Simulation summary

Within PBE, SrPbTi2O6 [Imm2] is found to have a volume per atom of 13 Å³ per atom.

Within PBE+D3(BJ), MgGeN2 [P3m1] is found to have a volume per atom of 12 Å³ per atom.

Within LDA, orthorhombic Pb2ScKO6 [Amm2] is found to have a volume per atom of 14 Å³ per atom.

Within LDA, monoclinic ordered Rb0.5K0.5H2N [Pm] is found to have a volume per atom of 13 Å³ per atom.

MoPt2-type Ni2V (uniaxial [100] strain of -2%) was studied in r2SCAN, where its volume per atom equals 11 Å³ per atom. Experiment gives unstrained Ni2V (Immm) a volume of 11.57 Å³/atom (diffraction).

Ce2SnSiO8 [I-4m2] (-1% biaxial strain in the (110) plane) was studied in PBE, where its volume per atom equals 14 Å³ per atom.

Within PET-OMAD-S (machine-learned potential), hexagonal CdW6SiSe6 [P-6] is found to have a volume per atom of 19 Å³ per atom.

orthorhombic Al2Ta [Cmmm] was studied in SevenNet-l3i5 (machine-learned potential), where its volume per atom equals 16 Å³ per atom.